r2SCAN0 gives HfSi4C5 (I-4m2) a computed smallest direct gap of 2.312 eV.
HSE06@PBE predicts that Pb2SbTaO6 (Amm2) has a computed smallest direct gap of 1.669 eV.
PBEsol gives MgCd3Zn2Te6 (P3m1) (+2% biaxial strain in the (0001) plane, other dimensions held) a computed smallest direct gap of 0.763 eV.
PBE predicts that ordered InP0.875As0.125 (Cm) has a computed smallest direct gap of 0.298 eV.
r2SCANh gives SnTiSr2O6 (I4/m) (under uniaxial strain of +1.6% in the [100] direction) a computed smallest direct gap of 4.391 eV.
HSE06@PBE gives Ta2Li16N8O (R-3) a computed smallest direct gap of 4.638 eV.
HSE06@PBE predicts that InCsSe3 (P2_1/c) has a computed smallest direct gap of 2.350 eV.
PBE gives ZrTi3O8 (C222) a computed smallest direct gap of 2.258 eV.
rSCAN gives SnSi2O6 (C2) a computed smallest direct gap of 4.211 eV.
GLLB-SC gives Ga2PbO4 (Cc) ((001) biaxial strain, ε_∥ = +1.5%, ε_⊥ = 0) a computed smallest direct gap of 5.765 eV.
In experiments on GaP (P63mc), the band gap is 2.19 eV (nanostructure, film, 10 K, photoluminescence excitation). GW (G₀W₀@PBE) predicts that wurtzite GaP has a computed smallest direct gap of 2.025 eV.
LDA gives ordered Al0.25In0.75N (P-43m) a computed smallest direct gap of 0.593 eV.